Calculated properties

Crystal, Space group, System, Theory, Remark, Result, observed
monoclinic La2InSi2, #12, -, PET-OMAD-S (machine-learned potential), -, polycrystalline shear modulus in the Voigt-Reuss-Hill approximation 27.38 GPa; Hill Young's modulus E_H 71.46 GPa; polycrystalline Poisson's ratio ν (Hill average) 0.305; polycrystalline P-wave velocity 4.029 km s⁻¹; v_t (polycrystal) 2.134 km s⁻¹; Debye temperature (elastic) 243.5 K, -
TiCr2Pt9, P4/mmm, -, MACE-MPA-0 (machine-learned potential), -, polycrystalline shear modulus in the Voigt-Reuss-Hill approximation 103.2 GPa; Hill Young's modulus E_H 271.1 GPa; second-order elastic constant C11 352.9 GPa; second-order elastic constant C12 188.1 GPa; second-order elastic constant C13 187.3 GPa; second-order elastic constant C33 343.8 GPa, -
cubic Lu2Zr2S7, #227, -, SevenNet-0 (machine-learned potential), -, polycrystalline shear modulus in the Voigt-Reuss-Hill approximation 25.43 GPa; Hill Young's modulus E_H 69.19 GPa; second-order elastic constant C11 136.3 GPa; second-order elastic constant C12 55.67 GPa; second-order elastic constant C44 18.52 GPa; polycrystalline Poisson's ratio ν (Hill average) 0.360, -
tetragonal Ti2Pd2Co2ZnAl, #115, -, SevenNet-0 (machine-learned potential), -, polycrystalline shear modulus in the Voigt-Reuss-Hill approximation 30.13 GPa; Hill Young's modulus E_H 84.95 GPa; second-order elastic constant C11 186.2 GPa; second-order elastic constant C12 127.3 GPa; second-order elastic constant C13 151.7 GPa; second-order elastic constant C33 185.5 GPa, -
rhombohedral BeHg3S2Te2, #160, in the unit cell of BeCd3S2Te2, SG4, -, polycrystalline shear modulus in the Voigt-Reuss-Hill approximation 12.87 GPa; Hill Young's modulus E_H 35.86 GPa; second-order elastic constant C11 76.39 GPa; second-order elastic constant C12 41.36 GPa; second-order elastic constant C13 42.17 GPa; second-order elastic constant C33 104.5 GPa, -
NaInPH, P63mc, -, PET-MAD-S 1.6 (machine-learned potential), -, polycrystalline shear modulus in the Voigt-Reuss-Hill approximation 22.40 GPa; Hill Young's modulus E_H 54.62 GPa; second-order elastic constant C11 89.92 GPa; second-order elastic constant C12 26.18 GPa; second-order elastic constant C13 16.48 GPa; second-order elastic constant C33 32.56 GPa, -
Hg3PbTe4, P-43m, -, MACE-MPA-0 (machine-learned potential), -, polycrystalline shear modulus in the Voigt-Reuss-Hill approximation 2.30 GPa; Hill Young's modulus E_H 6.74 GPa; second-order elastic constant C11 40.57 GPa; second-order elastic constant C12 32.42 GPa; second-order elastic constant C44 1.53 GPa; polycrystalline Poisson's ratio ν (Hill average) 0.468, -
hexagonal CsPbSb, #186, -, MACE-MPA-0 (machine-learned potential), -, polycrystalline shear modulus in the Voigt-Reuss-Hill approximation 8.90 GPa; Hill Young's modulus E_H 23.01 GPa; second-order elastic constant C11 30.50 GPa; second-order elastic constant C12 12.42 GPa; second-order elastic constant C13 13.48 GPa; second-order elastic constant C33 26.74 GPa, -
orthorhombic Cu5CoPd3Pt, #25, -, MACE-MPA-0 (machine-learned potential), -, polycrystalline shear modulus in the Voigt-Reuss-Hill approximation 43.79 GPa; Hill Young's modulus E_H 119.5 GPa; polycrystalline Poisson's ratio ν (Hill average) 0.364; polycrystalline P-wave velocity 4.315 km s⁻¹; v_t (polycrystal) 1.993 km s⁻¹; Debye temperature (elastic) 281.3 K, -
HfIrSn, F-43m, -, PET-OMat-S (machine-learned potential), -, polycrystalline shear modulus in the Voigt-Reuss-Hill approximation 19.18 GPa; Hill Young's modulus E_H 54.98 GPa; E − E(P-62m) 10.95 meV atom⁻¹; polycrystalline Poisson's ratio ν (Hill average) 0.433; polycrystalline P-wave velocity 3.590 km s⁻¹; v_t (polycrystal) 1.234 km s⁻¹, -
Ba3SrFe2O9, P-3m1, -, DFT (PBEsol), -, polycrystalline shear modulus in the Voigt-Reuss-Hill approximation 57.07 GPa; Hill Young's modulus E_H 142.0 GPa; largest atomic spin magnetic moment 2.138 μB; polycrystalline Poisson's ratio ν (Hill average) 0.244; polycrystalline P-wave velocity 5.229 km s⁻¹, -
tetragonal ZrAlNi6, #123, in the unit cell of ZrCoNi6, MACE-MPA-0 (machine-learned potential), -, polycrystalline shear modulus in the Voigt-Reuss-Hill approximation 79.64 GPa; Hill Young's modulus E_H 209.1 GPa; second-order elastic constant C11 300.6 GPa; second-order elastic constant C12 103.5 GPa; second-order elastic constant C13 154.1 GPa; second-order elastic constant C33 247.8 GPa, -
tetragonal AgLiCdSiS4, #82, -, MACE-MPA-0 (machine-learned potential), -, polycrystalline shear modulus in the Voigt-Reuss-Hill approximation 17.38 GPa; Hill Young's modulus E_H 46.17 GPa; second-order elastic constant C11 63.26 GPa; second-order elastic constant C12 42.23 GPa; second-order elastic constant C13 34.72 GPa; second-order elastic constant C33 55.44 GPa, -
SrCd4Ge3, P4/mmm, -, MACE-MPA-0 (machine-learned potential), -, polycrystalline shear modulus in the Voigt-Reuss-Hill approximation 13.22 GPa; Hill Young's modulus E_H 36.01 GPa; second-order elastic constant C11 64.31 GPa; second-order elastic constant C12 25.67 GPa; second-order elastic constant C13 37.83 GPa; second-order elastic constant C33 62.41 GPa, -
Ta2NiMo6, C2/m, -, PET-OMat-S (machine-learned potential), -, polycrystalline shear modulus in the Voigt-Reuss-Hill approximation 73.90 GPa; Hill Young's modulus E_H 199.6 GPa; polycrystalline Poisson's ratio ν (Hill average) 0.350; polycrystalline P-wave velocity 5.256 km s⁻¹; v_t (polycrystal) 2.524 km s⁻¹; Debye temperature (elastic) 336.4 K, -
Cd7HgSeTe7, R3m, -, SevenNet-0 (machine-learned potential), -, polycrystalline shear modulus in the Voigt-Reuss-Hill approximation 10.06 GPa; Hill Young's modulus E_H 27.55 GPa; second-order elastic constant C11 50.93 GPa; second-order elastic constant C12 28.26 GPa; second-order elastic constant C13 25.67 GPa; second-order elastic constant C33 53.98 GPa, -
CrFe5Zn2, I4/mmm, -, DFT (PBEsol), doubtful, polycrystalline shear modulus in the Voigt-Reuss-Hill approximation 113.4 GPa; Hill Young's modulus E_H 285.0 GPa; second-order elastic constant C11 297.2 GPa; second-order elastic constant C12 165.2 GPa; second-order elastic constant C13 144.4 GPa; second-order elastic constant C33 265.0 GPa, -
orthorhombic Sr2CdPBi, #36, -, MACE-MPA-0+D3(BJ) (machine-learned potential), -, polycrystalline shear modulus in the Voigt-Reuss-Hill approximation 22.06 GPa; Hill Young's modulus E_H 55.94 GPa; polycrystalline Poisson's ratio ν (Hill average) 0.268; polycrystalline P-wave velocity 3.425 km s⁻¹; v_t (polycrystal) 1.927 km s⁻¹; Debye temperature (elastic) 206.6 K, -
monoclinic As2SSe2, #12, -, PET-OMAD-S+D3(BJ) (machine-learned potential), -, polycrystalline shear modulus in the Voigt-Reuss-Hill approximation 28.32 GPa; Hill Young's modulus E_H 70.64 GPa; polycrystalline Poisson's ratio ν (Hill average) 0.247, -
monoclinic MoPd3Ni, #15, -, PET-OMat-S (machine-learned potential), -, polycrystalline shear modulus in the Voigt-Reuss-Hill approximation 78.01 GPa; Hill Young's modulus E_H 206.7 GPa; polycrystalline Poisson's ratio ν (Hill average) 0.325; polycrystalline P-wave velocity 5.227 km s⁻¹; v_t (polycrystal) 2.663 km s⁻¹; Debye temperature (elastic) 365.9 K, -
Nb5Cd, Cmmm, -, PET-MAD-S 1.6 (machine-learned potential), -, polycrystalline shear modulus in the Voigt-Reuss-Hill approximation 40.10 GPa; Hill Young's modulus E_H 109.3 GPa; polycrystalline Poisson's ratio ν (Hill average) 0.363; polycrystalline P-wave velocity 4.654 km s⁻¹; v_t (polycrystal) 2.155 km s⁻¹; Debye temperature (elastic) 273.3 K, -
Fe7Ni, P2/m, -, EAM (force field), -, polycrystalline shear modulus in the Voigt-Reuss-Hill approximation 72.67 GPa; Hill Young's modulus E_H 190.1 GPa; polycrystalline Poisson's ratio ν (Hill average) 0.308; polycrystalline P-wave velocity 5.733 km s⁻¹; v_t (polycrystal) 3.020 km s⁻¹; Debye temperature (elastic) 442.6 K, -
rutile (titania), -, -, GFN1-xTB (tight binding), -, polycrystalline shear modulus in the Voigt-Reuss-Hill approximation 87.69 GPa; Hill Young's modulus E_H 219.1 GPa; E − E(Pbcn) 38.65 meV atom⁻¹; polycrystalline Poisson's ratio ν (Hill average) 0.249, "shear modulus = 112.44 GPa (rutile, single crystal, 298 K, Hill average from single-crystal constants, ultrasonic pulse), Young's modulus = 285.1 GPa (Hill average of measured elastic constants), Poisson's ratio = 0.27 (rutile)"
triclinic AlTe2, #2, -, rev-vdW-DF2, -, polycrystalline shear modulus in the Voigt-Reuss-Hill approximation 11.40 GPa; Hill Young's modulus E_H 28.47 GPa; polycrystalline Poisson's ratio ν (Hill average) 0.249, -